When Sr2ZrSnO6 (Amm2) is calculated with PBEsol0, the theoretical E_gap is 5.0 eV.
We ran DFT-PBE on hexagonal cadmium selenide (remark: without LO-TO splitting) and found that its highest phonon wavenumber at q = 0 (without LO–TO splitting) is 175 cm-1.
When YAl2N3 (No. 36) (+1% uniaxial strain along [010]) is calculated with DFT-PBEsol, the average volume per atom is 12 A^3/atom.
When Mo3Mn3B8 (No. 25) is calculated with DFT-PBE, the net magnetization is 0.4 μ_B/atom.
When WMoO6 (No. 99) is calculated with DFT (r2SCAN) (remark: doubtful), the hole conductivity effective mass (directional harmonic mean) is 1.618 mₑ.
We ran DFT-PBE on Lu4Ni2C5 (No. 25) and found that its ΔE_f is -0.4 eV atom⁻¹.
When RbPbI2Br (No. 47) (at 1.5 GPa, started as Pmmm) is calculated with HSE06@PBE, the theoretical E_gap is 2.5 eV.
When ZrTaGe2 (Pmmm) is calculated with DFT-PBE (remark: doubtful: the average over energy may be far from the value at the Fermi level itself, and can even change the other way), the near-Fermi-level density of states (DOS, window half-width ≈ 0.2 eV) is 0.517 states/eV per atom.
We ran revPBE+D3(BJ) on In2PAs (No. 115) (+2.25% uniaxial strain along [001]) and found that its min. optical phonon freq. at Γ (imag. as negative) is 50.86 cm-1.
When Mn3SnN (No. 166) is calculated with LAK, the near-Fermi-level density of states (DOS, window half-width ≈ 0.4 eV) is 0.370 states/eV per atom and the maximum spin magnetic moment on a single atom is 3.412 μB. Experiment gives Mn3SnN (Pm-3m) an ordered moment of 2.5 μB (powder, for Mn, 250 K, neutron diffraction).
When Ge3Si3N8 (No. 44) is calculated with DFT-PBE, the cell length a is 5.679 Å, the unit cell dimension b is 5.703 Å, the cell parameter along the c axis is 8.052 Å, the crystallographic density D_x is 5.275 g/cc, the avg. NN distance r_NN is 1.869 Å and the shortest N–X distance (X in the first shell) is 1.804 Å.
We ran MACE-MPA-0+D3(BJ) (machine-learned potential) on Sb2SSeI2 (No. 31) (+1.2% uniaxial strain along [010]) and found that its total energy per atom referenced to zero strain is 0.351 meV/atom and its uniaxial normal stress (compression negative) is 0.302 GPa.
When Sc3Al2N5 (R-3m) (+2.4% biaxial strain in the (0001) plane, other dimensions held) is calculated with DFT-PBE, the theoretical E_gap is 0.5 eV.
When Pb5CdS6 (No. 12) is calculated with DFT-PBEsol, the average volume per atom is 25 A^3/atom.
When Na2CaOF2 (No. 123) (+1% uniaxial strain along [001]) is calculated with GW (G0W0@PBE), the theoretical minimum direct energy gap is 4.517 eV.
We ran revPBE on delafossite copper indium oxide (+2% biaxial strain in the (0001) plane, other dimensions held) and found that its total energy per atom referenced to zero strain is 7.482 meV/atom and its direction-averaged in-plane stress σ_ip (positive for tension) is 3.808 GPa.
When TiSi (titanium monosilicide) (No. 216) (at 12 GPa) is calculated with DFT-PBE, the average volume per atom is 21 A^3/atom.
When Ni2InAl (No. 123) is calculated with DFT (LDA), the average volume per atom is 13 A^3/atom.
When Pd6AlBBi (P-6) (-2.4% uniaxial strain along [0001]) is calculated with PET-OMat-S (machine-learned potential), the average volume per atom is 15 A^3/atom.
We ran PET-OMat-S+D3(BJ) (machine-learned potential) on GeSi3O8 (C2) (-2.4% uniaxial strain along [100]) and found that its average volume per atom is 14 A^3/atom.
We ran GFN1-xTB (tight binding) on In5Al2N7 (No. 5) (+0.8% biaxial strain in the (001) plane) and found that its average volume per atom is 16 A^3/atom.
We ran DFT-PBEsol on MgFeO2 (No. 166) (-1.6% biaxial strain in the (0001) plane) and found that its near-Fermi-level density of states (DOS, window half-width ≈ 0.2 eV) is 0.363 states/eV per atom, its ⟨v_F⟩ is 2.084 10⁵ m/s, its spin polarization P close to the Fermi level is -100 %, its maximum spin magnetic moment on a single atom is 3.484 μB, its total energy per atom referenced to zero strain is 5.222 meV/atom and its direction-averaged in-plane stress σ_ip (positive for tension) is -5.265 GPa.
When 1T-TiSSe is calculated with rVV10, the DOS(E_F) is 0.209 states/eV per atom and the ⟨v_F⟩ is 2.895 10⁵ m/s.
When ZrO2 (P42/nmc) is calculated with DFT (r2SCAN), the low-frequency dielectric constant is 56. When it is measured, the static permittivity is 26 (tetragonal, ceramic, 298 K, at 100 kHz).
When Ti2Sn (No. 194) is calculated with DFT-PBEsol, the cell length a is 4.692 Å, the cell parameter along the c axis is 5.568 Å, the crystallographic density D_x is 6.708 g/cc and the avg. NN distance r_NN is 2.734 Å. In experiments on Ti2Sn (P63/mmc), a = 4.65 Å (hP6).
When As2Sb2SeTe5 (Pm) is calculated with HSE06@PBE (remark: doubtful: the k-points may have missed a band edge, or a crossing of bands), the theoretical E_gap is 0.4 eV.
When PbMn3O7 (No. 11) is calculated with PBE+U, the net magnetization is 0.8 μ_B/atom.
When cubic perovskite SRO (at 5 GPa) is calculated with DFT (LDA), the net magnetization is 0.1 μ_B/atom. When SrRuO3 (orthorhombic perovskite, Pnma) at ambient pressure is measured, the saturation moment per atom is 0.32 μB (single crystal, magnetization).
We ran DFT-PBEsol on Ba2NF (No. 164) (+4.5% biaxial strain in the (0001) plane, other dimensions held) and found that its electron effective mass is 0.30 mₑ.
When rock-salt scandium nitride (No. 225) (+2.4% uniaxial strain along [110], other dimensions held) is calculated with SCAN, the total energy per atom referenced to zero strain is 6.435 meV/atom and the uniaxial normal stress (compression negative) is 9.335 GPa.
When MgZnO2 (R3m) is calculated with DFT-PBEsol, the min. optical phonon freq. at Γ (imag. as negative) is 76.57 cm-1, the ⟨ε_∞⟩ is 3.912 and the polarization-averaged long-wavelength refractive index is 1.978.
When CdZnW2O8 (No. 3) (-0.8% biaxial strain in the (100) plane) is calculated with DFT-PBEsol, the total energy per atom referenced to zero strain is 1.067 meV/atom and the direction-averaged in-plane stress σ_ip (positive for tension) is -1.661 GPa.